We ran HSE06@PBE on Ga₄Se₃Te [P3m1] (1 GPa) and found that its calculated band gap is 1.1 eV.
When CdMgS₃Zn [P3m1] is calculated with HSE06@PBE, the calculated band gap is 2.6 eV.
When Ag2IBr [P4/mmm] is calculated with DFT (LDA), the calculated band gap is 0.3 eV.
We ran GW (G₀W₀@PBE) on MgO₂Sn [P4mm] and found that its calculated band gap is 2.5 eV.
We ran DFT-PBEsol on Ag₂LaNaZn₂ [Cm] (uniaxially strained by -0.8% along [010]) and found that its calculated band gap is 0.0 eV.
We ran r2SCAN+rVV10 on Ge₂MgO₅Zr [P3m1] and found that its calculated band gap is 1.3 eV.
We ran GFN1-xTB (tight binding) on PbSi4C5 [I-4m2] and found that its calculated band gap is 2.0 eV.
When N₆Nb₄VZr [P3m1] (4 GPa) is calculated with DFT-PBE, the calculated band gap is 0.0 eV.
When GaSe [P-6m2] (-1.2% uniaxial strain along [11-20]) is calculated with HSE06@PBE, the calculated band gap is 1.6 eV. Experiment gives unstrained GaSe (P-6m2) a band gap of 1.98 eV (modulated reflectance at room temperature).
When Ge₄SiSn [Imm2] (+2% biaxial strain parallel to (001), zero out-of-plane strain) is calculated with DFT-PBEsol, the calculated band gap is 0.0 eV.
We ran hybrid DFT (HSE06) on a nanosheet of BrClP₂Zr₂ (biaxially strained in plane by -2%) and found that its calculated band gap is 0.0 eV.
We ran HSE06@PBE on O₂PbSn [P4mm] (+2% [001] uniaxial strain, lateral dimensions fixed) and found that its calculated band gap is 1.2 eV.
When MgZnTe2 [R3m] (-1.5% uniaxial strain along [11-20]) is calculated with GLLB-SC, the calculated band gap is 2.2 eV.
When BiCuSeO [P4/nmm] (at 7.5 GPa) is calculated with hybrid DFT (HSE06), the calculated band gap is 1.3 eV. Experiment gives BiCuSeO (ZrSiCuAs type, P4/nmm) at ambient pressure a band gap of 0.8 eV (approximate).
When GeN₂OSi [Cm] ((001) biaxial strain, ε = -0.75%) is calculated with HSE06@PBE, the calculated band gap is 5.0 eV.
We ran DFT-PBE on BaTi2SnS6 [P4/mmm] and found that its calculated band gap is 0.0 eV.